Calculated properties

hybrid DFT (HSE06) run on MgMn₂O₃ in Immm (remark: not the ground state) finished: calculated electronic band gap = 1.87 eV
hybrid DFT (HSE06) run on Ti3Pt in Pm-3n, -1% biaxial strain in the (111) plane finished: calculated electronic band gap = 0.00 eV; vs measured: unstrained Ti3Pt (Pm-3n): band gap 0 eV (a metal, no gap)